tetragonal AgCo2Ni intermetallic (P4mm) was studied in PET-OMat-S (machine-learned potential), where its lowest optical phonon at the zone centre (negative if imaginary) equals 100.0 cm⁻¹.
triclinic CaGe2O5 was studied in revPBE+D3(BJ), where its mean electron mass equals 0.34 m_e.
PtTa4C4Sn (P3m1) (at 3 GPa) was studied in DFT (PBEsol), where its lattice constant a equals 3.561 Å, its lattice constant c equals 13.95 Å, its density equals 11.77 g/cm³, its mean distance to the nearest neighbour equals 2.127 Å, its shortest distance from Pt to its first shell of neighbours equals 2.512 Å and its longest distance from Pt to its first shell of neighbours equals 2.644 Å.
Within DFT (PBE), tetragonal BaCaNb2O6 (barium calcium niobium oxide) (P4/mmm) is found to have a volume of 13.5 Å³/atom.
rhombohedral CuIn intermetallic (R-3m) (under 10 GPa pressure) was studied in DFT-LDA, where its volume equals 15.3 Å³/atom.
Within PBE+D3(BJ), tetragonal InBi intermetallic (P4/nmm) is found to have an energy of formation of -0.01 eV/atom.
VHfTaS6 (P3m1) (-1% uniaxial strain along [1-100]) was studied in PBE+D3(BJ), where its volume equals 18.7 Å³/atom.
Within DFT (PBEsol), Sr2MnSnO6 (I4/m) is found to have a volume of 12.0 Å³/atom.
Within DFT-LDA, orthorhombic GeMoO5 (Pmn2_1) (under uniaxial strain of -1.5% in the [010] direction) is found to have a density of states within about 0.4 eV of the Fermi level of 0.138 states/eV per atom.
rhombohedral LiMnF3 (lithium manganese fluoride) (R-3) ((11-20) in-plane biaxial strain of -0.5%) was studied in DFT (PBEsol), where its largest spin moment on one atom equals 4.077 μB, its energy relative to the unstrained cell equals 0.171 meV/atom and its mean in-plane stress, positive in tension equals -0.451 GPa.
tetragonal Na4MgCd intermetallic (I422) was studied in DFT (PBEsol), where its density equals 2.058 g/cm³, its mean distance to the nearest neighbour equals 3.182 Å, its lattice constant a equals 8.007 Å, its lattice constant c equals 5.756 Å and its mean distance from the Cd site to its 2 nearest neighbours equals 2.878 Å.
Within mBJ, orthorhombic SnSi3Ge4 (Amm2) (+2.4% biaxial (010) strain at constant perpendicular cell length) is found to have a theoretical smallest direct gap of 0.295 eV.
monoclinic ZrW2Mo intermetallic (P2/m) (under 5 GPa pressure) was studied in DFT (PBE), where its density of states within about 0.2 eV of the Fermi level equals 0.757 states/eV per atom and its mean Fermi velocity equals 5.089 10⁵ m/s.
Within DFT (PBEsol), trigonal GaAlP2 (gallium aluminum phosphide) (P3m1) (under uniaxial strain of -1% in the [11-20] direction) is found to have a lattice constant a of 3.847 Å, a lattice constant c of 6.343 Å, a density of 3.262 g/cm³, a mean distance to the nearest neighbour of 2.352 Å, a shortest distance from Ga to its first shell of neighbours of 2.353 Å and a longest distance from Ga to its first shell of neighbours of 2.363 Å.
FeOCl-type ZrNCl was studied in PBE0@PBE, where its theoretical band gap equals 3.79 eV. When ZrNCl (R-3m) is measured, the band gap is 2.5 eV.
orthorhombic Ti3NbSi4 (titanium niobium silicide) (Pmmm) was studied in PET-OMAD-S (machine-learned potential), where its shear modulus (Hill average) equals 52.06 GPa and its Young's modulus (Hill average) equals 138.9 GPa.